Computed values

| compound | space group | system | theory | remark | result | experiment |
|---|---|---|---|---|---|---|
| InLaPd2 | No. 194 | Sr replacing La (Sr_La), 1 in 8 | PET-OMat-S (machine-learned potential) | - | ΔE_sub 0.7 eV | - |
| Nb2O6PbSr | No. 225 | - | PBEsol | - | density of states N(E) averaged over approximately E_F ± 0.4 eV 0.309 states/eV per atom | - |
| zinc-blende InAs | F-43m | Zn substituting for In, 1 in 16 | PBE | - | a-axis length 6.153 angstrom; mean distance between the dopant and its 4 nearest neighbours 2.509 angstrom; change in cell volume per atom -1.663 % | - |
| STeW | No. 164 | 2D sheet, 3 layers | PBE | doubtful | ionization potential (IP) 4.9 eV | - |
| N2OSiTi | No. 9 | (010) surface, 5.8 Å film | r2SCAN | doubtful: it includes the strain energy of another functional's geometry | specific surface energy 1.7 J/m2 | - |
| hawleyite (cadmium sulfide) | - | (110) surface, 12.5 Å film | PBE0@PBE | - | calculated bandgap 3.1 eV | bulk CdS (zincblende, F-43m): band gap = 2.4 eV (300 K, direct) |
| Ge3O8Ti | No. 65 | F replacing O (F_O) (site 2 of 3), 1 in 16 | PBE | doubtful | net spin magnetisation per cell 0.975 μ_B; maximum spin magnetic moment on a single atom 0.397 μ_B | - |
| trigonal yttrium oxyfluoride | - | (0001) surface, 18.8 Å film | LAK | - | electron affinity (EA) 1.4 eV | - |
| NbSi4Ti | No. 38 | Ge replacing Si (Ge_Si) (site 4 of 4), 25% Ge | PBEsol | - | density of states N(E) averaged over approximately E_F ± 0.4 eV 0.424 states/eV per atom | - |
| AlN6Sc5 | No. 10 | Se replacing N (Se_N) (site 3 of 4), 1 in 12 | r2SCAN | - | a-axis length 5.511 angstrom; b-axis length 3.228 angstrom; lattice parameter c 7.883 angstrom; mean distance between the dopant and its 6 nearest neighbours 2.458 angstrom; change in cell volume per atom 6.545 % | - |
| Ru3Ga | P63/mmc | - | SevenNet-l3i5 (machine-learned potential) | - | G_H 10.80 GPa; Young's modulus (Voigt–Reuss–Hill average) 31.94 GPa; elastic tensor component C11 267.8 GPa; elastic tensor component C12 258.9 GPa; elastic tensor component C13 224.3 GPa; elastic tensor component C33 342.1 GPa | - |
| CdSSeZn | No. 156 | - | r2SCAN+rVV10 | - | calculated bandgap 1.1 eV | Cd0.5Zn0.5S0.5Se0.5 (wurtzite, P63mc): band gap = 2.45 eV (film, 300 K, optical transmission) |
| BrClOV | No. 44 | 2D sheet, 1 layer | vdW-DF-C09 | - | density of states N(E) averaged over approximately E_F ± 0.2 eV 0.437 states/eV per atom; spin polarization near E_F 99.83 %; maximum spin magnetic moment on a single atom 1.091 μ_B | - |
| BaO9Sr2Ti2Zr | No. 164 | - | PBEsol | - | atomic volume 13 A^3/atom | - |
| V2O5 | Pmmn | (010) surface, 11.6 Å film | LDA | - | electron affinity (EA) 5.8 eV | V2O5 (Pmmn): electron affinity = 6.46 eV |
| C3MoSi3W5 | No. 157 | - | PBE | - | density of states N(E) averaged over approximately E_F ± 0.4 eV 0.401 states/eV per atom | - |